r2SCAN meta-GGA predicts that Dy6Mn23 (space group Fm-3m) has an E_form of -0.11 eV/atom.
r2SCAN meta-GGA predicts that ThHg2Sn (space group Fm-3m) has a calculated Eg of 0.00 eV.
r2SCAN meta-GGA predicts that Au₃AsSe₄ (space group Pmn2₁) has an E_form of 0.04 eV/atom.
r2SCAN meta-GGA gives MoNi9Ga2 (space group P4/mmm) a mass density of 9.43 g cm⁻³, a decomposition energy (negative if stable) of -1 meV/atom, an energy of cohesion of 4.64 eV/atom and an electronic DOS g(EF) of 0.38 per eV per atom.
r²SCAN+rVV10 predicts that Li₂CN₂ (space group I4/mmm) has a K0 of 54 GPa.
r²SCAN+rVV10 predicts that the (011) surface of Ba2InSbS5 (space group Pnma) has an ionization energy of 4.87 eV.
r²SCAN+rVV10 gives Ti5In2Sb (space group Fmmm) a shear modulus of 60 GPa and an E-modulus of 151 GPa.
r2SCAN meta-GGA predicts that a (512̄)-oriented surface of Pd₃CaP₂ (space group C2/m) has a WF of 4.15 eV.
r²SCAN+rVV10 gives orpiment (As2S3) (space group P21/c) a K0 of 21 GPa. Experiment gives it a bulk modulus of 13.3 GPa (monoclinic alpha (orpiment), 300 K, high-pressure powder XRD).
HSE06+D3 predicts that C₁₄H₁₂N₄S₂F₂ (space group P1̄) has an average volume per atom of 10.5 Å^3/atom.
HSE06, with r²SCAN's spin-orbit correction gives CdAg₂GeTe₄ (space group I4̄) (light: sun, lifetime: 1, gap: HSE06, bands: hse06) a calculated band gap Eg in the photovoltaic cell of 0.60 eV.
the RPA on formation and cohesion (on r²SCAN's orbitals) predicts that Au₇Pd₅ (space group C2/m) has a RPA cohesive energy of 3.47 eV/atom and a compound formation energy from RPA total energies of -0.06 eV/atom.
derived from the RPA on the spins' coupling (on r²SCAN+U's orbitals) predicts that Cu₂OF₂ (space group Fddd) has a RPA stabilization energy of the lowest antiferro- or ferrimagnetic order over FM of 5.8 meV per magnetic atom.
r2SCAN meta-GGA predicts that L12 Fe3Ga (space group Pm-3m) has a net spin moment of 1.82 μB/atom.
r2SCAN meta-GGA predicts that a (112̄2)-oriented surface of omega-Zr has a surface formation energy of 1.81 J m⁻². Experimentally, Zr (α (hcp), P63/mmc) has a mean surface energy of 1.9 J/m².
PBEsol+DMFT at 600 K with a fixed double counting, paramagnetic gives InCo₂Pr (space group Pmma) (remark: 4f levels left out; 4f moments left out) a DMFT gap in the paramagnetic phase of 0.0 eV, a m*/m_band (DMFT) of 2.25, a linear specific-heat coefficient γ (DMFT, per f.u.) of 54.0 mJ/(mol K²), a DMFT instantaneous local magnetic moment of 1.633 μB and a long-time local moment from DMFT of 0.88 μB.